PET-MAD-S 1.6+D3(BJ) (machine-learned potential) predicts that NbMo₂ReS₈ (Pm, no. 6) has an E_form of -1.03 eV atom⁻¹.

r2SCAN+D3(BJ)-ATM gives PtSeTe (P3m1) an E_form of -0.43 eV atom⁻¹.

r2SCAN meta-GGA gives Se at the P position (SeP) in Ga₃NPAs (P3m1, no. 156) (1-in-4 replacement) an average DOS within approximately ±0.4 eV of the Fermi level of 0.071 states/eV per atom.

revTPSS predicts that Sn substituting for Sc (site 2 of 2) in Sc3AlN4 (I4/mmm) (1 in 12) (remark: doubtful: it includes the strain energy of another functional's geometry) has an energy of substitution of 4.69 eV.

r2SCAN+rVV10 gives a sheet of B2CSe (R3m) (2 layers) an IP of 4.01 eV.

rev-vdW-DF2 gives a sheet of rhombohedral GeSe (R3m) (2 layers) (remark: doubtful) a CBM depth below vacuum of 4.78 eV. Measurements on GeSe (Pnma) find an electron affinity of 4.27 eV (ionisation energy less the band gap).

r2SCAN meta-GGA predicts that P at the O position (PO) in ilmenite-type lithium metaarsenate (1-in-24 replacement) (remark: doubtful: the cells may differ in a second way, such as a distortion that only some of them made, so their differences needn't come from the stated change) has an a-axis length of 4.915 Å, a cell parameter along the c axis of 15.17 Å, an average bond length at the dopant site (3 nearest neighbors) of 2.420 Å and a per-atom volume change ΔV/V0 of 7.119 %.

DFT (PBE) predicts that a sheet of SnCrTe3 has an average electron effective mass of 0.56 m_e.

PBE+D3(BJ) predicts that a neutral S vacancy (VS) (site 2 of 3) in ordered Hf₀.₅Zr₀.₅S₁.₅Se₀.₅ (P3m1, no. 156) (24 atoms per supercell) (remark: doubtful: the moment doesn't fit the electron count, so bands are partly filled on this k-mesh) has a net spin magnetisation per cell of 1.115 μ_B and a largest local magnetic moment (spin contribution) of 0.121 μ_B.

r2SCAN meta-GGA predicts that a neutral Zn vacancy (VZn) in chalcopyrite zinc germanium phosphide (40 atoms per supercell) (remark: doubtful: the moment doesn't fit the electron count, so bands are partly filled on this k-mesh) has a net spin magnetisation per cell of 1.153 μ_B and a largest local magnetic moment (spin contribution) of 0.095 μ_B.

DFT (PBE) predicts that the (100) surface of marcasite-type ruthenium diarsenide (slab thickness = 5.5 Å) has a γ_surf of 1.92 J/m2.

SevenNet-l3i5 (machine-learned potential) predicts that Y₃AlF₁₂ (Im-3m, no. 229) has an arithmetic mean of the Voigt and Reuss shear moduli of 30.35 GPa, an E_Hill of 80.97 GPa, a highest Γ-point phonon frequency of the simulation cell of 651.8 cm⁻¹ and a VRH Poisson's ratio of 0.334.

r2SCAN meta-GGA gives the (110) surface of lithium fluoride (slab thickness = 15.6 Å) a theoretical band gap of 6.96 eV. In the lab, bulk LiF (Fm-3m) shows a band gap of 13.6 eV (direct).

DFT-LDA predicts that a sheet of SbGaSe2Te (R3m) (2 layers) (remark: doubtful) has a work function of 4.48 eV.

PBE+D3(BJ) predicts that As at the S position (AsS) (site 2 of 3) in Hf₂ZrS₆ (P-3m1, no. 164) (1-in-24 replacement) has an a-axis length of 3.608 Å, a cell parameter along the c axis of 17.14 Å, an average bond length at the dopant site (3 nearest neighbors) of 2.684 Å and a per-atom volume change ΔV/V0 of -0.632 %.

DFT (PBEsol) gives the (110) surface of VPtSi (F-43m, no. 216) (slab thickness = 6.1 Å) a magnetization M of 0.23 μ_B/atom.

DFT (PBEsol) predicts that ordered Sc₀.₅In₀.₅N (C2/m, no. 12) has a θD from the mean sound velocity of 606.7 K.

WC gives the (010) surface of TiNiGe (Pnma, no. 62) (slab thickness = 7.4 Å) (remark: doubtful: it includes the strain energy of another functional's geometry) a γ_surf of 2.43 J/m2.

DFT (PBE) gives the (110) surface of bcc Fe (Im-3m) (5.9 Å film) an average DOS within approximately ±0.2 eV of the Fermi level of 1.168 states/eV per atom, a spin polarisation in the vicinity of the Fermi level of -11.39 % and a largest local magnetic moment (spin contribution) of 2.526 μ_B.

DFT (PBE) gives MoNi (P4/nmm, no. 129) (remark: without LO-TO splitting) a top zone-centre optical mode of 227 cm⁻¹.

rSCAN gives a neutral Al vacancy (VAl) (site 2 of 3) in ordered Ga₀.₅Al₀.₅P (P3m1, no. 156) (36-atom simulation cell, with respect to the elemental phases) (remark: doubtful: it includes the strain energy of another functional's geometry) a formation energy E_f of 5.61 eV.

PET-OMat-S (machine-learned potential) predicts that GaBAl6N8 (F-43m) has an E_form of -1.16 eV atom⁻¹.

DFT (PBE) gives the (001) surface of TiSiGe (P2/c) (12.0 Å film) a work function of 4.68 eV.

DFT (PBEsol) predicts that Mn₆MgInC₂ (Fm-3m, no. 225) has a mean atomic volume of 11.4 Å³/atom.